First-principles data

[r²SCAN] diplatinum silicide (Pt2Si) (No. 139): calculated E_g = 0.00 eV
[HSE06] ordered CuGa0.5Al0.5Te2 (No. 82): calculated E_g = 1.57 eV; vs expt.: CuGa0.5Al0.5Te2 (alloy, I-42d): band gap = 1.45 eV (nanostructure)
[r²SCAN] HfVH4 (No. 123): calculated E_g = 0.00 eV
[HSE06] MgZn2S3 (No. 36): calculated E_g = 3.88 eV
[HSE06] BaSeF (No. 64): calculated E_g = 2.00 eV
[r²SCAN] TiV2C3 (C2/m): calculated E_g = 0.00 eV
[HSE06] AlVO4-type AlPO4 (P-1): calculated E_g = 7.70 eV; vs expt.: AlPO4 (phase not stated): optical gap = 8.1 eV
[HSE06] Zn2ZrO4 (No. 95): calculated E_g = 4.69 eV
[r²SCAN] SrCaNb2O7 (Cmcm): calculated E_g = 2.77 eV
[r2SCAN+U] CoNb2(P2O7)3 (No. 14): calculated E_g = 1.77 eV
[HSE06] LiBaBO3 (No. 14): calculated E_g = 6.15 eV
[HSE06 with spin-orbit coupling] thallium gallium selenide (TlGaSe2) (No. 140): calculated E_g = 0.73 eV; vs expt.: TlGaSe2 (C2/c): band gap = 1.93 eV (indirect)